compound  space group  theory  volume [Å³/atom]  experimental value
ascharite (Mg₂[B₂O₄(OH)](OH))  -  DFT-r2SCAN  8.4  volume = 8.50 Å³/atom (diffraction)
Mn3PdS6  R-3  DFT-r2SCAN  18.0  -
PH₄At  #129  r²SCAN+rVV10  15.9  -
YPdTeO₆  #163  DFT-r2SCAN  12.8  -
rubidium zinc antimonide Rb₂ZnSb₂  #12  r²SCAN+rVV10  33.0  -
Pd6InBi  P4/mmm  DFT-r2SCAN  16.6  -
Ag₅Au₂Zn₄ intermetallic  #12  DFT-r2SCAN  16.1  -
Zr₂Au₂InAl intermetallic  #6  DFT-r2SCAN  21.6  -
barium selenide Ba₆Se₅  #12  r²SCAN+rVV10  38.9  -
HfCo₈Zn₃ intermetallic  #156  DFT-r2SCAN  12.5  -
CeCu2P2  P-3m1  DFT-r2SCAN  17.4  -
Y₂At₃  #12  r²SCAN+rVV10  41.2  -
LaPtBi  P63mc  r²SCAN+rVV10  26.1  -
La3ZrN4  Cmmm  DFT-r2SCAN  16.5  -
sodium beryllium nitride NaBeN  #64  DFT-r2SCAN  10.8  -
aluminum orthoniobate  #30  DFT-r2SCAN  10.1  -
AgPuTiS4  Imma  DFT-r2SCAN  22.4  -
lanthanum ruthenium iridium germanide La₂Ru₃IrGe₄  #115  DFT-r2SCAN  18.8  -
Pd₆AgAu₅ intermetallic  #10  DFT-r2SCAN  16.1  -
cesium silver hydride CsAgH₂  #122  DFT-r2SCAN  19.6  -
Mg2Cu3Ge  R-3m  DFT-r2SCAN  14.5  -
thallium beryllium manganese telluride TlBeMnTe₃  #63  r²SCAN+rVV10  26.7  -
platinum boride Pt₂B  #62  DFT-r2SCAN  13.4  -
Y₄AsSe₃  #221  DFT-r2SCAN  24.0  -
Sc₂ZrGa₄ intermetallic  #139  DFT-r2SCAN  18.6  -
protactinium plutonium sulfide Pa₂PuS₃  #12  DFT-r2SCAN  21.4  -
dibarium pyrophosphate  #1  DFT-r2SCAN  15.3  Ba2P2O7 (Pnma): volume = 16.36 Å³/atom (296 K, diffraction)
Ba₂Hg₃Sn intermetallic  #8  DFT-r2SCAN  31.9  -
Li₂NbVOs₂Ge₂  #115  DFT-r2SCAN  13.7  -
mercury gallium aluminum sulfide HgGaAlS₄  #82  DFT-r2SCAN  22.8  -
Ca₂H₃Cl  #164  DFT-r2SCAN  14.0  -
BaCa₂Pt₂ intermetallic  #36  DFT-r2SCAN  28.2  -